Simulation summary

Crystal & Space group & System & Method & Remark & Result & experiment \\
\hline
antiperovskite Ti3TlN & - & neutral missing N atom, N-rich limit & DFT (r2SCAN) & - & ΔE$_{f}$ 4.0 eV & - \\
Pt$_{5}$ZnP & P4/mmm, tetragonal & (112) slab & DFT (r2SCAN) & - & work function Φ 5.3 eV & - \\
Ti$_{3}$InC$_{2}$ MAX phase & - & - & DFT (r2SCAN) & - & mass per unit volume 5.84 g/cm3; energy above the lowest-energy combination of other phases -16 meV per atom; cohesive energy 6.17 eV atom⁻¹; Fermi-level density of states 0.27 per eV per atom & - \\
K$_{2}$MgWO$_{2}$(AsO$_{4}$)$_{2}$ & P1, triclinic & - & hybrid DFT (HSE06) & - & calculated lowest direct bandgap 4.79 eV & - \\
CaBi2 & Cmcm & (010) surface & r2SCAN+rVV10 & - & surface formation energy 0.5 J/m2 & - \\
Mo$_{2}$O(PO$_{4}$)$_{2}$ & Pnma, orthorhombic & - & r2SCAN+U & - & B$_{0}$ 70 GPa & - \\
RbIn & R$\bar{3}$m, rhombohedral & - & DFT (r2SCAN) & - & mass per unit volume 2.97 g/cm3; energy above the lowest-energy combination of other phases 40 meV per atom; cohesive energy 1.76 eV atom⁻¹; Fermi-level density of states 0.58 per eV per atom & - \\
NiAsO$_{3}$ & P1, triclinic & - & r2SCAN+U+rVV10 & - & B$_{0}$ 105 GPa & - \\
Au$_{8}$Zn$_{2}$Sb & R$\bar{3}$c, rhombohedral & (10$\bar{1}$4) slab & DFT (r2SCAN) & - & surface formation energy 0.7 J/m2 & - \\
ScNbP & Pnma, orthorhombic & F at an interstitial site & DFT (r2SCAN) & - & binding energy of a single interstitial F atom 3.79 eV; change in cell volume induced by one extra fluorine atom 9.2 Å^3; change in total magnetization of the cell upon insertion of one F atom 0.00 Bohr magnetons & - \\
Bi$_{2}$InTe$_{4}$ & R$\bar{3}$m, rhombohedral & - & rev-vdW-DF2 & - & E$_{f}$ -0.2 eV atom⁻¹ & - \\
Na15Sn4 & I-43d & (110) surface & DFT (r2SCAN) & on the second side of (110), with the saddle 0.58 eV below the gas & r²SCAN barrier height E$_{b}$ for dissociative chemisorption of gaseous H$_{2}$O 0.00 eV & - \\
Th$_{5}$Ge$_{3}$ & P6$_{3}$/mcm, hexagonal & - & DFT (r2SCAN) & - & B$_{0}$ 84 GPa & - \\
Ni$_{2}$ScSbO$_{6}$ & R3, rhombohedral & - & DFT (r2SCAN) & - & rigidity modulus 90 GPa; modulus of elasticity 234 GPa & - \\
Ir$_{5}$Pd & Cmmm, orthorhombic & (131) slab & RPBE & - & H adsorption energy (RPBE) -0.39 eV; energy of adsorption of OH (GGA-RPBE) 0.59 eV; RPBE adsorption energy difference ΔE_H − ΔE_OH -0.98 eV & - \\
Mg$_{2}$Cd$_{2}$Te$_{3}$Se & P$\bar{4}$m2, tetragonal & - & r2SCAN+rVV10 & - & mass per unit volume 4.77 g/cm3; energy above the lowest-energy combination of other phases 22 meV per atom; cohesive energy 2.92 eV atom⁻¹ & - \\
SrZn$_{11}$ & I4$_{1}$/amd, tetragonal & (210) slab & RPBE & on (210), C next to Sr, O to Sr and Zn & dissociative chemisorption energy of CO$_{2}$ with fragments on neighbouring sites at the RPBE level 0.14 eV & - \\
TaCo & R$\bar{3}$m, rhombohedral & (0001) slab & DFT (r2SCAN) & on the TaCo side of (0001), with the saddle 0.63 eV below the gas & r²SCAN barrier height E$_{b}$ for dissociative chemisorption of gaseous H$_{2}$O 0.00 eV & - \\
Ce3Pd3Bi4 & I-43d & - & r2SCAN+rVV10 & the magnetic order is undecided & magnetic moment 0.1 μ_B/atom & - \\
La4Bi2O9 & P1 & carriers: electrons & hybrid DFT (HSE06) & - & HSE06 electron effective mass along the lightest direction 1.19 mₑ; m$_{e}$* (HSE06, heaviest direction) 2.82 mₑ; assured electron density-of-states effective mass (HSE06) 1.49 mₑ; electron complexity factor (HSE06) 0.9; assured Fermi surface complexity factor for electrons from HSE06 0.9; min[E$_{CB2}$(k) − E$_{CB1}$(k)] for k near the CBM (HSE06) 0.24 eV & - \\
GdICl$_{2}$ & C2/m, monoclinic & - & r2SCAN+rVV10 & - & B$_{0}$ 13 GPa & - \\
BaZn7O8 & P3m1 & (11-20) surface & DFT (r2SCAN) & - & ionisation energy 5.1 eV & - \\
KLaS$_{4}$ & P4/nbm, tetragonal & - & r2SCAN+rVV10 & - & volume per atom 25 Å^3/atom & - \\
Al$_{4}$GeC$_{4}$ & P6$_{3}$mc, hexagonal & - & r2SCAN+rVV10 & - & E$_{f}$ -0.1 eV atom⁻¹ & - \\
Y$_{2}$Cu$_{3}$ & Cmcm, orthorhombic & - & DFT (r2SCAN) & - & mass per unit volume 6.24 g/cm3; energy above the lowest-energy combination of other phases 16 meV per atom; cohesive energy 4.22 eV atom⁻¹; Fermi-level density of states 0.60 per eV per atom & - \\
half-Heusler LiZnAs & F-43m & - & hybrid DFT (HSE06) & - & calculated lowest direct bandgap 1.59 eV & band gap = 1.51 eV (300 K, optical absorption edge) \\
magnesium zirconate & R$\bar{3}$, rhombohedral & - & DFT (r2SCAN) & - & mass per unit volume 4.68 g/cm3; energy above the lowest-energy combination of other phases 70 meV per atom; cohesive energy 6.55 eV atom⁻¹ & - \\
TlCu$_{11}$Nb$_{4}$Te$_{16}$ & I$\bar{4}$2m, tetragonal & - & HSEsol & - & volume per atom 28 Å^3/atom & - \\
Ca$_{3}$Ir & Pnma, orthorhombic & - & DFT (r2SCAN) & - & mass per unit volume 4.51 g/cm3; energy above the lowest-energy combination of other phases -10 meV per atom; cohesive energy 3.67 eV atom⁻¹; Fermi-level density of states 0.43 per eV per atom & - \\
B-tantala & - & - & DFT (r2SCAN) & - & B$_{0}$ 139 GPa & - \\
Sc$_{6}$Cu$_{2}$In & Immm, orthorhombic & - & DFT (r2SCAN) & - & E$_{f}$ -0.3 eV atom⁻¹ & - \\
GdMnAl$_{4}$ & Cmcm, orthorhombic & (010) slab & DFT (r2SCAN) & - & surface formation energy 1.4 J/m2 & - \\